Experiment gives CsPbBr3 (Pm-3m) a volume of 40.45 Å³/atom (diffraction). Within PET-OMat-S (machine-learned potential), cubic CsPbBr3 in Pm-3m is found to have a volume of 43.3 Å³ per atom.
As measured, KNbO3 (P4mm) has a volume of 12.98 Å³/atom (diffraction). Within LDA, KNbO3 (potassium niobate) in Pm-3m, no. 221 is found to have a volume of 12.3 Å³ per atom.
Within MACE-MPA-0 (machine-learned potential), BaNi2AsP in Cmmm (1 + 1 superlattice) is found to have a volume of 19.4 Å³ per atom.
Ta2HfNbV2C4 in Pm (1 + 1 superlattice) was studied in PBE, where its volume equals 12.4 Å³ per atom.
AlPS2Se2 in P-4, no. 81 was studied in PBE+D3(BJ), where its volume equals 24.8 Å³ per atom.
InGaAsP in Pmm2 (1 + 1 superlattice) was studied in MACE-MPA-0 (machine-learned potential), where its volume equals 25.1 Å³ per atom.
When Ag2F (P-3m1) is measured, the volume is 14.56 Å³/atom (diffraction). silver subfluoride (Ag2F) was studied in SevenNet-0 (machine-learned potential), where its volume equals 15.6 Å³ per atom.
Within PET-OMat-S (machine-learned potential), VW in P4/nmm, no. 129 (m/n superlattice, m = 2, n = 2) is found to have a volume of 14.8 Å³ per atom.
Within MACE-MPA-0 (machine-learned potential), In2GaSb3 in I-4m2, no. 119 is found to have a volume of 33.9 Å³ per atom.
Within EAM (force field), AgPd in P3m1, no. 156 (m/n superlattice, m = 4, n = 4) is found to have a volume of 15.9 Å³ per atom.
HfZrTi2Ge4 in P2/m, no. 10 (m/n superlattice, m = 2, n = 2) was studied in PBEsol, where its volume equals 17.0 Å³ per atom.
Experimentally, Si (Fd-3m) has a volume of 20.02 Å³/atom (298 K, diffraction). Within LDA, Si (silicon) is found to have a volume of 19.7 Å³ per atom.